1. tetragonal PtSi$_{39}$ (I$\bar{4}$, #82): r2SCAN theoretical bandgap 0.23 eV
2. α-lithia, start: r²SCAN: GW (G0W0@r2SCAN) theoretical bandgap 8.20 eV; vs experiment: band gap 8.0 eV
3. NbReO6 (R3): HSE06 theoretical bandgap 3.21 eV
4. tetragonal Mg$_{2}$PoSe (I$\bar{4}$2d, #122): HSE06 theoretical bandgap 2.33 eV
5. CaPdH (Cmcm): r2SCAN theoretical bandgap 0.00 eV
6. trigonal MgB$_{2}$H$_{2}$F$_{6}$ (P$\bar{3}$, #147): r2SCAN theoretical bandgap 8.25 eV
7. rhombohedral zinc fluorotitanate (ZnTiF$_{6}$) (R$\bar{3}$, #148): HSE06 theoretical bandgap 6.47 eV
8. tetragonal zinc carbodiimide (ZnCN$_{2}$) (I$\bar{4}$2d, #122): HSE06 theoretical bandgap 4.94 eV; vs experiment: band gap 4.32 eV (indirect gap)